GGA-PBEsol run on Ge8SiSn3 (space group Pmm2), substitutional phosphorus on the tin site (PSn) (next to 2 Si and 2 Sn), site fraction 1/12 finished: substitutional energy = -0.03 eV
PET-MAD-S 1.6 (machine-learned potential) run on Cu4Mo3O14W (space group P1) finished: mixing enthalpy with respect to P-1 Cu2Mo2O7 and P-1 Cu2W2O7 = -0.106 meV per atom
PET-OMat-S (machine-learned potential) run on TlInSe (space group C2/m), (100) surface, 16.2 Å film finished: E_surf = 0.13 J/m2
SevenNet-0 (machine-learned potential) run on Cu6MnPt2 (space group C2/m) (remark: not the ground state) finished: GH = 36.29 GPa, Hill-averaged Young's modulus = 98.72 GPa, Poisson's ratio (Hill) = 0.360, polycrystalline P-wave velocity = 3.757 km s⁻¹, isotropic aggregate VS = 1.757 km s⁻¹, Debye temperature (elastic) = 250.7 K
GLLB-SC run on ordered HfS0.5Se1.5 (space group P2_1/m) finished: theoretical energy band gap = 1.37 eV; vs measured: HfS0.5Se1.5 (alloy, P-3m1): band gap = 1.35 eV (300 K, optical absorption edge)
MVS run on Ca3N2 (space group P-3m1) finished: theoretical direct band gap = 2.730 eV; vs measured: Ca3N2 (α, anti-bixbyite, Ia-3): band gap = 1.55 eV
GGA-PBEsol run on AlGaIn2S6 (space group C2/c), substitutional germanium on the gallium site (GeGa), site fraction 1/4 finished: theoretical largest Eg near the Fermi energy = 1.145 eV, theoretical highest occupied to lowest unoccupied eigenvalue gap = 0.000 eV
GGA-PBEsol run on In2LaPd4 (space group I4/mmm) finished: lowest optical phonon frequency at Γ (imaginary shown as negative) = 68.36 cm-1
BEEF-vdW run on Ca2Cu3ZnGa4 (space group P-4m2), neutral Zn-on-Ga antisite (site 1 of 3), 30-atom cell, from the pure elements (remark: doubtful: it includes the strain energy of another functional's geometry) finished: ΔEf = 0.26 eV
HSE run on γ-AlTi, substitutional nickel on the aluminum site (NiAl), site fraction 1/16 finished: density of electronic states g(E) within roughly 0.4 eV on either side of the Fermi level = 0.620 states/eV per atom
LDA run on Sc3Se (space group Cmcm) finished: density of electronic states g(E) within roughly 0.2 eV on either side of the Fermi level = 1.081 states/eV per atom
vdW-DF3-opt1 run on AuMoV2(110) surface (space group P4/mmm), 6.6 Å thick layer finished: workfunction = 4.82 eV
HSE run on Al6B2CIn3 (space group C2/m) finished: formation enthalpy = 0.11 eV atom⁻¹
r²SCAN run on ordered TlCl0.6Br0.4 (space group C2/m) finished: formation enthalpy = -1.11 eV atom⁻¹
TASK run on Al2CoNi2, (001) thin film, approximately 7 Å thick, indexed in the unit cell of the ordered structure finished: density of electronic states g(E) within roughly 0.2 eV on either side of the Fermi level = 0.617 states/eV per atom
HSE run on Pt5Al (space group P4/mmm), (101) surface, 10.8 Å film finished: theoretical energy band gap = 0.00 eV
LDA (VWN) run on HfS6SnTi (space group Cm) (remark: doubtful: it includes the strain energy of another functional's geometry) finished: mixing enthalpy with respect to C2/m HfSn2S6 and C2/m HfTi2S6 = 20.25 meV per atom
r²SCAN run on Al3Ni2Rh (space group P4/mmm) finished: lattice parameter a = 2.904 Å, unit-cell edge length c = 8.727 Å, calculated density = 6.797 g/cm³, mean nearest-neighbour distance = 2.503 Å, shortest interatomic distance d_min = 2.490 Å
TPSS run on BaP10Si7 (space group P1) (remark: doubtful: it includes the strain energy of another functional's geometry) finished: formation enthalpy = -0.34 eV atom⁻¹
HSE run on B6Y (space group Pm-3m), substitutional erbium on the yttrium site (ErY), site fraction 1/4 finished: density of electronic states g(E) within roughly 0.4 eV on either side of the Fermi level = 0.215 states/eV per atom, spin polarization around the Fermi energy = -54.46 %, net spin magnetisation per cell = 2.316 μB, maximum atom-resolved spin moment = 2.482 μB
LDA run on Cu5Ni(10-10) surface (space group P-3m1), 4.3 Å thick layer finished: density of electronic states g(E) within roughly 0.2 eV on either side of the Fermi level = 0.593 states/eV per atom, maximum atom-resolved spin moment = 0.000 μB
r²SCAN run on CuInMg4 (space group C2/c), substitutional lithium on the magnesium site (LiMg) (13-fold site), site fraction 1/16 finished: substitutional energy = -0.15 eV
mBEEF run on CSiTi2 (space group P6_3/mmc) finished: density of electronic states g(E) within roughly 0.4 eV on either side of the Fermi level = 0.379 states/eV per atom
GGA-PBEsol run on La3N6Ta2(101) surface (space group I4/mmm), 7.9 Å thick layer finished: density of electronic states g(E) within roughly 0.2 eV on either side of the Fermi level = 0.188 states/eV per atom